Simulation summary

r²SCAN predicts that NiRuWNb (P-1, no. 2) has a theoretical band gap of 0.00 eV.
r2SCAN+SOC predicts that Rb2SCl6 (Fm-3m) has an energy of formation of -1.20 eV per atom.
GGA-PBEsol predicts that PbCdP<sub>2</sub> (I-42d, no. 122) (remark: without LO-TO splitting) has a top optical phonon of 306 cm⁻¹.
GGA-PBEsol gives KScS2 (R-3m) a lowest optical phonon at the zone centre (negative if imaginary) of 118.1 cm⁻¹, a mean lattice thermal conductivity at 300 K of 5.927 W/(m K), a lattice thermal conductivity across the c axis at 300 K of 6.858 W/(m K), a lattice thermal conductivity along the c axis at 300 K of 4.063 W/(m K) and a mean lattice thermal conductivity at 300 K with a single isotope of each element of 5.986 W/(m K).
HSE06 gives SnPb<sub>3</sub>SeTe<sub>3</sub> (P4/mmm, no. 123) a theoretical smallest direct gap of 0.158 eV.
r²SCAN gives AuK<sub>5</sub>Br<sub>4</sub> (C2/m, no. 12) a mean distance from the Br site to its 6 nearest neighbours of 3.305 Å.
GGA-PBEsol predicts that rhombohedral BaTiO3 (R3m) (-2.4% uniaxial strain along [1-100]) (remark: doubtful: two programs disagree under PBEsol) has a lattice thermal conductivity along the c axis at 300 K of 6.083 W/(m K). When unstrained BaTiO3 (P4mm) is measured, the thermal conductivity is 4 W/(m K) (along c, 300 K, steady state).
HSE06 gives ordered SnS<sub>0.5</sub>Se<sub>0.25</sub>Te<sub>0.25</sub> (C2/m, no. 12) (remark: doubtful: it includes the strain energy of another functional's geometry) an energy of formation of -0.32 eV per atom.
rVV10 predicts that ordered GeS<sub>1.5</sub>Se<sub>0.5</sub> (Pm, no. 6) (-1% equibiaxial strain in (100)) has a lowest optical phonon at the zone centre (negative if imaginary) of 84.09 cm⁻¹.
RPA@r2SCAN predicts that titanium monoselenide (Pnma, no. 62) has an energy of formation of -1.26 eV per atom. Experiment gives TiSe (phase not stated) a formation enthalpy of -222 kJ/mol, or -1.15 eV/atom (298.15 K, provisional value, uncertainty 42 kJ/mol, phase homogeneity range uncertain, calorimetry).
PBEsol+DMFT predicts that CoPdO<sub>2</sub> delafossite (under 5 GPa pressure) has a largest lasting moment of a d shell in the paramagnet of 0.052 μB, a largest instantaneous moment of a d shell of 1.028 μB and a mass enhancement of the quasiparticles of 1.211.
SevenNet-l3i5 (machine-learned potential) predicts that NbScCa<sub>2</sub>O<sub>6</sub> (R-3, no. 148) (remark: doubtful: the cell is unstable against strain in DFT) has an elastic constant C44 of 19.67 GPa, a Poisson's ratio (Hill average) of 0.372, a longitudinal speed of sound in a polycrystal of 6.988 km/s, a transverse speed of sound in a polycrystal of 3.156 km/s and an elastic Debye temperature of 453.0 K.